Simulation summary

| crystal | space group | case | functional | mean atomic volume [A^3/atom] | expt. |
|---|---|---|---|---|---|
| monoclinic PbS$_{3}$ | P2$_{1}$/m | - | r2SCAN+rVV10 | 25.5 | - |
| trigonal RhAgNiAl$_{5}$ | P3m1 | 2 GPa | mBEEF | 14.7 | - |
| Nb2MoIr | P4/mmm | - | PBEsol | 16.1 | - |
| β-brass (CuZn) | Pm-3m | -0.75% biaxial strain in the (111) plane | PBEsol | 12.2 | unstrained CuZn (Pm-3m): volume 12.77 Å³/atom (diffraction) |